Benchmark for hexagonal CsAlF4 (P-62m)

Volume. Calculations give 16.98 Å³/atom with PBE and 16.46 Å³/atom with HSE06. Experiment gives 16.12 Å³/atom (diffraction).

Lattice constant c. Calculations give 3.728 Å with HSE06. Experiment gives 3.713 Å (CsCrF4 type).

Lattice constant a. Calculations give 9.578 Å with HSE06. Experiment gives 9.5 Å (CsCrF4 type).